Simulation summary

Within r2SCAN+rVV10, NaNb2PS10 [No. 15] is found to have an average volume per atom of 22.3 Å³/atom.

Within r2SCAN+rVV10, Sr2SbO2Te2 [No. 12] is found to have an average volume per atom of 24.6 Å³/atom.

Within r2SCAN+U+rVV10, NaCaTiCl6 [No. 15] is found to have an average volume per atom of 25.0 Å³/atom.

SrCa5Au6 [Cmmm] was studied in r²SCAN, where its average volume per atom equals 24.1 Å³/atom.

Within r²SCAN, CeGd3S4 [C2/m] is found to have an average volume per atom of 22.4 Å³/atom.

Y5AlSi5 [No. 63] was studied in r²SCAN, where its average volume per atom equals 21.1 Å³/atom.

Within r²SCAN, Sr2Pt(OH)8 [P21/c] is found to have an average volume per atom of 9.5 Å³/atom.

Within r²SCAN, BaSrPt2Ga2 [No. 164] is found to have an average volume per atom of 25.4 Å³/atom.

Pt3Ga [No. 140] was studied in r²SCAN, where its average volume per atom equals 15.0 Å³/atom. As measured, Pt3Ga (P4/mbm) has a volume of 14.76 Å³/atom (diffraction).

K2(O2)Cl2 [No. 164] was studied in r2SCAN+rVV10, where its average volume per atom equals 26.0 Å³/atom.

Within r2SCAN+rVV10, C7H12Cl6N6O6 [No. 5] is found to have an average volume per atom of 11.5 Å³/atom. Experiment gives C7H12Cl6N6O6 (C2) a volume of 12.30 Å³/atom (295 K, diffraction).

Within r²SCAN, BaCa2Ga2Al2 [No. 166] is found to have an average volume per atom of 27.2 Å³/atom.

Within r²SCAN, ThIrIn5 [P4/mmm] is found to have an average volume per atom of 23.9 Å³/atom.

Within r²SCAN, Co2AuS4 [Fd-3m] is found to have an average volume per atom of 16.1 Å³/atom.

Nb3Co3Ir2 [Pmmm] was studied in r²SCAN, where its average volume per atom equals 14.2 Å³/atom.

Within r²SCAN, TiTa3Al2C2 [No. 156] is found to have an average volume per atom of 14.1 Å³/atom.

Within r²SCAN, La4Mg [I4/mmm] is found to have an average volume per atom of 35.8 Å³/atom.

Ba6CuIn2N [No. 12] was studied in r²SCAN, where its average volume per atom equals 39.1 Å³/atom.

Ca3RhC4 [No. 12] was studied in r²SCAN, where its average volume per atom equals 16.1 Å³/atom.

La3Co4Al4 [No. 217] was studied in r²SCAN, where its average volume per atom equals 19.3 Å³/atom.

Within r²SCAN, YMg14Fe [No. 38] is found to have an average volume per atom of 22.6 Å³/atom.

Within r²SCAN, Co2MnAl [No. 123] is found to have an average volume per atom of 11.4 Å³/atom.

Within r²SCAN, Sc5CS4 [I4/m] is found to have an average volume per atom of 16.8 Å³/atom.

Within r²SCAN, LaPtCuSn2 [P4/nmm] is found to have an average volume per atom of 22.2 Å³/atom.

Na3MnNp3S8 [No. 166] was studied in r²SCAN, where its average volume per atom equals 24.0 Å³/atom.

MgMnTeO6 [No. 163] was studied in r2SCAN+U, where its average volume per atom equals 10.8 Å³/atom.

MoMn2B4 [No. 71] was studied in r²SCAN, where its average volume per atom equals 8.5 Å³/atom.

Within r2SCAN+U, Ni3Sn2V(PO4)6 [No. 146] is found to have an average volume per atom of 12.0 Å³/atom.

K2AtCl [No. 166] was studied in r2SCAN+rVV10, where its average volume per atom equals 37.6 Å³/atom.

KBiSn2F8 [No. 10] was studied in r2SCAN+rVV10, where its average volume per atom equals 16.2 Å³/atom.

CaLaCuAl [No. 216] was studied in r²SCAN, where its average volume per atom equals 25.4 Å³/atom.

Nb3O7F [No. 65] was studied in r²SCAN, where its average volume per atom equals 12.1 Å³/atom.